First-principles data

With HSE06, we obtain for double perovskite Ba₂ScTaO₆ in Fm-3m a calculated band gap of 4.7 eV. In the lab, it shows a band gap of 4.66 eV (powder, diffuse reflectance).